DFT results

When SiSn (Cm) (-1% biaxial strain in the (001) plane) is calculated with hybrid DFT (HSE06), the theoretical electronic band gap is 0.00 eV. We ran hybrid DFT (HSE06) on N₆TaTiW₄ (P6̄m2) and found that its theoretical electronic band gap is 0.00 eV. When CoTaW₆ (P4/mmm) is calculated with HSE12s, the theoretical electronic band gap is 0.00 eV. When Al₃Mg₂Rh (R3̄m) (pressurized to 10 GPa) is calculated with hybrid DFT (HSE06), the theoretical electronic band gap is 0.00 eV. When C₂N₂S₃ (Pnma) (pressurized to 4 GPa) is calculated with optPBE-vdW, the theoretical electronic band gap is 2.05 eV. We ran hybrid DFT (HSE06) on cubic Laves phase LaAl2 (Fd-3m) and found that its theoretical electronic band gap is 0.00 eV. When it is measured, the band gap is 0 eV (a metal, no gap). We ran DFT-PBEsol on AgBaNaS₄Sn (I4̄) and found that its theoretical electronic band gap is 1.07 eV. We ran DFT (r2SCAN) on cubic SrSnO3 (Pm-3m) (+3% biaxial strain in the (111) plane) (remark: doubtful: two programs disagree under PBEsol) and found that its theoretical electronic band gap is 1.53 eV. In experiments on unstrained SrSnO3 (orthorhombic perovskite, Pnma), the band gap is 4.27 eV (indirect). We ran DFT-PBEsol on CuNi₂Sc₃ (P3̄m1) (-1.6% isotropic strain within the (0001) plane) and found that its theoretical electronic band gap is 0.00 eV. We ran DFT-PBEsol on Ge₆PbSi (I4̄) (-1.5% isotropic strain within the (110) plane) and found that its theoretical electronic band gap is 0.00 eV. When SrAgAs (Immm) is calculated with DFT (LDA), the theoretical electronic band gap is 0.00 eV. We ran GW (G₀W₀@HSE06) on urea phase I (CH₄N₂O) and found that its theoretical electronic band gap is 8.41 eV. Experimentally, it has an optical gap of 6.18 eV (optical data). When indium bismuthide (P4/nmm) ((100) biaxial strain, ε∥ = +4.5%, ε⊥ = 0) is calculated with WC, the theoretical electronic band gap is 0.00 eV. When Al₄C₂SeSn (P6̄m2) (same cell size and shape as Sc₄SnC₂Se) is calculated with hybrid DFT (HSE06), the theoretical electronic band gap is 0.00 eV. We ran HSE06+D3(BJ) on C₈H₁₀P₂ (P2₁/c) and found that its theoretical electronic band gap is 4.55 eV. We ran vdW-DF-C09 on IrLaPdSb₂ (P4/nmm) (uniaxially strained by -4.5% along [001], zero transverse strain) and found that its theoretical electronic band gap is 0.00 eV. When C₁₀H₄N₂S₂ (P2₁/c) (+1% isotropic strain within the (010) plane) is calculated with DFT (LDA), the theoretical electronic band gap is 1.85 eV. When HLi₂PPb (Cmcm) is calculated with hybrid DFT (HSE06), the theoretical electronic band gap is 0.00 eV. When H₆Mg₂Ru (Fm3̄m) (uniaxially strained by +2% along [111], zero transverse strain) is calculated with rSCAN, the theoretical electronic band gap is 3.46 eV. We ran DFT-PBEsol on Al₃Cu₁₂Ti (Fmm2) (uniaxial [100] strain of +0.5%) and found that its theoretical electronic band gap is 0.00 eV. When FHLa₂S₂ (Ama2) is calculated with DFT (r2SCAN), the theoretical electronic band gap is 2.62 eV. When high-temperature barium metasilicate (pressurized to 1.5 GPa) is calculated with DFT-PBEsol, the theoretical electronic band gap is 4.83 eV. We ran DFT (r2SCAN) on AsIn₆N₂P₃ (P3m1) and found that its theoretical electronic band gap is 0.00 eV. We ran hybrid DFT (HSE06) on AuIn₂Pd₂ (I4mm) and found that its theoretical electronic band gap is 0.00 eV. We ran r²SCANh on zinc(II) oxide (+2.4% isotropic strain within the (101̄0) plane) and found that its theoretical electronic band gap is 1.97 eV. Experimentally, unstrained ZnO (wurtzite, P63mc) has a band gap of 3.37 eV. When Ga₂Ru (P4/mmm) is calculated with r²SCAN+SOC, the theoretical electronic band gap is 0.00 eV. As measured, Ga2Ru (Fddd) has a band gap of 0.36 eV (polycrystal, 95% dense, Arrhenius fit of resistivity above 500 K). When AlIn₃Sr₄ (Pmm2) (sheared by +3.6% between the [100] and [001] axes) is calculated with DFT-PBEsol, the theoretical electronic band gap is 0.00 eV. We ran HSE12s on AlAuCu₂ (P4/mmm) (same cell size and shape as Pd₂AuAl) and found that its theoretical electronic band gap is 0.00 eV. When InRhRuTi (F4̄3m) is calculated with DFT-PBEsol, the theoretical electronic band gap is 0.00 eV. When hexagonal lithium peroxide (P6₃/mmc) ((101̄0) biaxial strain, ε∥ = -4.5%, ε⊥ = 0) is calculated with DFT (r2SCAN), the theoretical electronic band gap is 2.90 eV. Measurements on unstrained LiO (P63/mmc) find an optical gap of 3.0 eV (powder, 295 K, UV/Vis diffuse reflectance). We ran hybrid DFT (HSE06) on Co₁₀Ta₅V (Immm) (-1.5% isotropic strain within the (001) plane) and found that its theoretical electronic band gap is 0.00 eV. When Ag₇Pb₃ (C2/m) (pressurized to 7.5 GPa) is calculated with hybrid DFT (HSE06), the theoretical electronic band gap is 0.00 eV.